Computed values

MoRu2Zn [Fm-3m], at 10 GPa
functional: SCAN
cell volume per atom: 13 A^3/atom

glaserite-type K3LuV2O8
functional: r²SCAN
cell volume per atom: 16 A^3/atom
observed: volume = 16.07 Å³/atom (293 K, diffraction)

Rb2Pt3Se4 [Fmmm]
functional: vdW-DF-cx
cell volume per atom: 27 A^3/atom

NbCo2B2 [Fmmm]
functional: LDA
cell volume per atom: 9 A^3/atom